BiScInSbTe6, sheet by PW91 => ionization potential (IP) 5.24 eV
orthorhombic strontium stannate (Pnma) by GGA-PBE => V/N 13.7 Å3/atom; vs experimental value: volume 13.07 Å³/atom (diffraction)
S4 Sb1 V1 (P2/m) by SCAN (remark: doubtful) => calculated energy band gap 0.00 eV
ordered Sn0.5Si0.125Ge0.375 (P3m1), neutral Si-site vacancy, 32-atom simulation cell by RPBE => density of states N(E) averaged over approximately EF ± 0.4 eV 0.249 states/eV per atom
(11-20) hcp silver surface, film thickness 4.3 Å by BLYP => E_vac − EF 4.08 eV; vs experimental value: Ag (Fm-3m): work function 4.26 eV (flagged relatively uncertain, photoemission)
Ni2GeSi (Pmc21) by PET-OMat-S (machine-learned potential) (remark: without LO-TO splitting) => top zone-centre optical mode 363 cm^-1
TiS (titanium monosulfide), (10-10) film, ~8 Å thick, outermost S replaced by Te by RPBE => magnetic moment per atom 0.29 μB per atom
Al1 Ge2 Sb1 Te5 (P3m1), P atom occupying a Te lattice site (next to 6 Ge), site fraction 1/20 by LDA (remark: doubtful: it includes the strain energy of another functional's geometry) => substitution energy E_sub 0.63 eV
Mo1 Si6 W2 (C222) by GGA-PBE => V/N 13.6 Å3/atom
As1 In3 P2 (Cm) by GGA-PBE => a 22.11 Å, lattice parameter b 4.260 Å, c 7.373 Å, density 4.882 g/cc, mean distance to the closest neighbouring atom 2.590 Å, lattice angle β of the conventional cell 109.4 °
ZnV2O6 (zinc metavanadate) (C2), neutral O-site vacancy (site 2 of 3), 36-atom simulation cell by vdW-DF2 => total spin magnetic moment of the cell 2 μ_B, largest on-site spin moment 0.926 μ_B
Al1 As3 Ga1 In1 (Imm2) by PET-OMAD-S+D3(BJ) (machine-learned potential) => formation energy from the elements -0.24 eV atom⁻¹
Ge4 S1 Sn1 Te4 (Cm), neutral Te-site vacancy (site 1 of 4), relative to the pure elements, supercell of 30 atoms by GGA-PBEsol (remark: doubtful: it includes the strain energy of another functional's geometry) => defect formation enthalpy ΔHf 1.95 eV
(100) Ge2 Hf3 surface (P4/mbm), film thickness 10.7 Å by GGA-PBE (remark: doubtful: it includes the strain energy of another functional's geometry) => surface energy γ 2.16 J/m2
Se1 Te1 Ti1 (P-3m1), neutral Ti-site vacancy, +1% biaxial epitaxial strain on (0001) (ordered-phase indexing), 24-atom simulation cell, elemental phases as reference by PET-OMAD-S (machine-learned potential) (remark: doubtful: it includes the strain energy of another functional's geometry) => defect formation enthalpy ΔHf 3.54 eV
(001) titanium dioxide-II surface, film thickness 9.8 Å by GGA-PBEsol => mean distance to the closest neighbouring atom 1.827 Å, film thickness (nucleus to nucleus) 8.911 Å, shortest interatomic distance 1.806 Å